Simulation summary

rhombohedral AlFBrI [R3m, no. 160] was studied in HSE06+D3, where its calculated density equals 4.786 g/cm^3, its mean NN distance equals 2.491 angstrom, its unit-cell edge length a equals 3.711 angstrom, its unit-cell edge length c equals 22.05 angstrom and its average nearest-neighbor distance at the 3-coordinate Al site equals 2.143 angstrom. orthorhombic ordered LiSn₀.₅Ge₀.₅Te₂ [Fmm2, no. 42] was studied in DFT (r2SCAN), where its calculated density equals 4.671 g/cm^3, its mean NN distance equals 2.694 angstrom, its unit-cell edge length a equals 8.508 angstrom, its lattice constant b equals 10.39 angstrom, its unit-cell edge length c equals 11.52 angstrom and its average nearest-neighbor distance at the 4-coordinate Li site equals 2.795 angstrom. Within DFT (r2SCAN), rock-salt InAs [Fm3̄m, no. 225] (+2% isotropic strain within the (001) plane) is found to have an electronic density of states near the Fermi level (within about 0.2 eV) of 0.571 states/eV per atom, an average electron speed at the Fermi level of 7.661 10⁵ m/s, a total energy per atom referenced to zero strain of 9.443 meV/atom and an average in-plane stress (tensile positive) of 3.049 GPa. monoclinic Hf₃Te₂SeH₃I₃ [Cm, no. 8] was studied in rVV10, where its K0 equals 38 GPa. tetragonal Zr₂ZnSi [P4/mmm, no. 123] was studied in DFT (LDA), where its electronic density of states near the Fermi level (within about 0.2 eV) equals 0.799 states/eV per atom and its average electron speed at the Fermi level equals 4.005 10⁵ m/s. CuAu-type CuInS₂ was studied in M11, where its theoretical E_gap equals 5.80 eV. As measured, CuInS2 (phase not stated) has a band gap of 1.45 eV (photocathode material). Within DFT-PBEsol, orthorhombic FeMn₃B₂ [Fmm2, no. 42] (remark: without LO-TO splitting) is found to have a highest phonon wavenumber at q = 0 (without LO–TO splitting) of 630 cm-1. monoclinic K₂ThCu₂S₄ [C2/m, no. 12] (at 4.5 gigapascals) was studied in hybrid DFT (HSE06), where its theoretical lowest direct bandgap equals 1.881 eV. In experiments on K2ThCu2S4 (C2/m) at ambient pressure, the band gap is 2.17 eV (optical measurement). Within SevenNet-l3i5 (machine-learned potential), cubic MgTiIrRh [F4̄3m, no. 216] (remark: without LO-TO splitting) is found to have a highest phonon wavenumber at q = 0 (without LO–TO splitting) of 288 cm-1. tetragonal ordered BeSe₀.₄Te₀.₆ [I4̄m2, no. 119] (at 6 gigapascals) was studied in DFT (r2SCAN), where its theoretical E_gap equals 2.10 eV. tetragonal FrNa₂AsSe₄ [I4̄2m, no. 121] was studied in DFT-PBEsol, where its atomic volume equals 32.0 Å³ per atom. Within HISS, rhombohedral ZnRhF₆ [R3̄, no. 148] ((0001) plane strained biaxially by +2.4%, remaining dimensions unchanged) is found to have a theoretical E_gap of 3.49 eV. monoclinic Cs₂Cd₂SSe₂ [C2/m, no. 12] was studied in DFT (r2SCAN) (remark: without LO-TO splitting), where its highest phonon wavenumber at q = 0 (without LO–TO splitting) equals 334 cm-1. rhombohedral YAuOS [R3̄m, no. 166] was studied in GAM, where its atomic volume equals 18.4 Å³ per atom. Within DFT-PBEsol, BaSrMg4As4 [C2/m] is found to have a hole effective mass (harmonic mean over directions) of 0.249 m_e, a G_VRH of 35.86 GPa, an E_Hill of 86.81 GPa, a highest Γ-point phonon frequency of the simulation cell of 304.2 cm-1, an alloy formation enthalpy from the P3̄m1 parent compounds BaMg₂As₂ and SrMg₂As₂ of 4.779 meV/atom and a ν (Hill average) of 0.210. Within OFR2, Cu3Au-type MnPt₃ (+2% isotropic strain within the (111) plane) is found to have an electronic density of states near the Fermi level (within about 0.2 eV) of 0.785 states/eV per atom, an average electron speed at the Fermi level of 4.182 10⁵ m/s, a spin polarisation near the Fermi level of 18.97 %, a largest local spin magnetic moment μ_spin of 3.897 Bohr magnetons, a total energy per atom referenced to zero strain of 13.32 meV/atom and an average in-plane stress (tensile positive) of 7.342 GPa. When unstrained MnPt3 (Cu3Au type, Pm-3m) is measured, the ordered moment is 3.6 μB (for Mn, 77 K, atomically ordered).